First-principles data

EuRu2Ge2 (I4/mmm) by r2SCAN meta-GGA => shear modulus 60.2 GPa, Young's modulus 152 GPa, Poisson ratio 0.26, density 8.96 g/cm³, hydrostatic bulk modulus 105 GPa, universal anisotropy index 0.23
ZrZn2Ga3 (Cmmm) by r2SCAN meta-GGA => shear modulus 55.3 GPa, Young's modulus 140 GPa, Poisson ratio 0.27, density 7.36 g/cm³, hydrostatic bulk modulus 101 GPa, universal anisotropy index 0.10
Cd(NO3)2·4H2O (Fdd2) by r2SCAN+rVV10 => shear modulus 12.1 GPa, Young's modulus 31.6 GPa, Poisson ratio 0.31, density 2.69 g/cm³, hydrostatic bulk modulus 26.8 GPa, universal anisotropy index 0.31; vs measured: density = 2.45 g/cm³ (orthorhombic, 298 K)
CrFe3Ir4 (I4/mmm) by r2SCAN meta-GGA => shear modulus 127 GPa, Young's modulus 323 GPa, Poisson ratio 0.28, density 15.4 g/cm³, hydrostatic bulk modulus 238 GPa, universal anisotropy index 1.1
MnC6O6N2H6S2F6 (P-1) by r2SCAN+U+rVV10 => shear modulus 7.3 GPa, Young's modulus 18.6 GPa, Poisson ratio 0.26, density 2.14 g/cm³, hydrostatic bulk modulus 12.0 GPa, universal anisotropy index 4.2
CrNi6Ag (P4/mmm) by r2SCAN meta-GGA => shear modulus 82.6 GPa, Young's modulus 215 GPa, Poisson ratio 0.30, density 9.21 g/cm³, hydrostatic bulk modulus 183 GPa, universal anisotropy index 0.75
Ca3ZnON2 (P4/mmm) by r2SCAN meta-GGA => shear modulus 56.4 GPa, Young's modulus 141 GPa, Poisson ratio 0.25, density 3.57 g/cm³, hydrostatic bulk modulus 94.5 GPa, universal anisotropy index 0.48
PdAuSn2 (P-3m1) by r2SCAN meta-GGA => shear modulus 29.4 GPa, Young's modulus 80.5 GPa, Poisson ratio 0.37, density 10.5 g/cm³, hydrostatic bulk modulus 103 GPa, universal anisotropy index 1.6
LuY7O12 (I212121) by r2SCAN meta-GGA => shear modulus 67.1 GPa, Young's modulus 175 GPa, Poisson ratio 0.31, density 5.55 g/cm³, hydrostatic bulk modulus 151 GPa, universal anisotropy index 0.10
Y6AsP3S2 (C2/m) by r2SCAN meta-GGA => shear modulus 62.9 GPa, Young's modulus 153 GPa, Poisson ratio 0.22, density 4.68 g/cm³, hydrostatic bulk modulus 90.8 GPa, universal anisotropy index 0.49
aragonite-type strontium carbonate by r2SCAN meta-GGA => shear modulus 33.1 GPa, Young's modulus 84.9 GPa, Poisson ratio 0.28, density 3.80 g/cm³, hydrostatic bulk modulus 62.0 GPa, universal anisotropy index 0.48; vs measured: shear modulus = 32 GPa (strontianite (aragonite type), single crystal, 298 K, aggregate from single-crystal stiffnesses, Brillouin spectroscopy), density = 3.72 g/cm³ (strontianite, specific gravity), bulk modulus = 64 GPa (Brillouin scattering)
Y2Pd2O7 (Fd-3m) by r2SCAN meta-GGA => shear modulus 102 GPa, Young's modulus 261 GPa, Poisson ratio 0.28, density 6.40 g/cm³, hydrostatic bulk modulus 200 GPa, universal anisotropy index 0.03